Calculated properties

- Hg$_{5}$Se$_{2}$Te$_{3}$ (R3m, rhombohedral): PET-MAD-S 1.6 (machine-learned potential) min. optical phonon freq. at Γ (imag. as negative) 13.64 cm^-1
- Cu (copper), (111)-oriented surface, t$_{film}$ = 4.1 Å: PBEsol (remark: doubtful: the k-mesh, or the interpolation on it, may be too coarse) vacuum work function 4.85 eV; vs experiment: work function = 4.95 eV (fcc, (111) face)
- AlTaO$_{4}$ (aluminium tantalate) (P2/c, monoclinic), (001)-oriented surface, t$_{film}$ = 7.3 Å: CHGNet 0.3.0 (machine-learned potential) γ$_{surf}$ 1.12 J/m2
- In$_{5}$GaTe$_{4}$Se$_{2}$, freestanding sheet: PBE+rVV10L VBM depth below vacuum 5.51 eV
- K$_{2}$NaAlAs$_{2}$(010) surface (Ibam, orthorhombic), t$_{film}$ = 7.6 Å: HSE06@PBE calculated direct band gap 1.425 eV
- Pd$_{2}$SbHg (Fm-3m, cubic), neutral antimony monovacancy (V$_{Sb}$), 32-atom supercell, referenced to the pure elements: PET-OMAD-S (machine-learned potential) formation energy 1.13 eV
- SnC2Si9 (Cm): PET-OMAD-S (machine-learned potential) formation energy per atom 0.35 eV per atom
- scacchite (MnCl2) (R-3m), sheet, 3 layers: LDA (remark: not the ground state) maximum local spin moment 4.325 μ_B
- Na$_{6}$S$_{5}$O (P31m, trigonal): PBEsol (remark: doubtful) m$_{h}$* (harmonic average over directions) 2.134 m₀
- thortveitite-type manganese pyrovanadate(110) surface, t$_{film}$ = 10.2 Å: PBE γ$_{surf}$ 0.41 J/m2
- Ag$_{2}$GeS$_{3}$ (Cmc2$_{1}$, orthorhombic): PBEsol calculated E$_{gap}$ 0.42 eV; vs experiment: band gap = 2.04 eV (powder, UV-vis diffuse reflectance)
- rutile-type silicon dioxide(110) surface, t$_{film}$ = 14.8 Å: HSE06@PBE VBM depth below vacuum 9.26 eV; vs experiment: SiO2 (amorphous): ionisation energy = 9.4 eV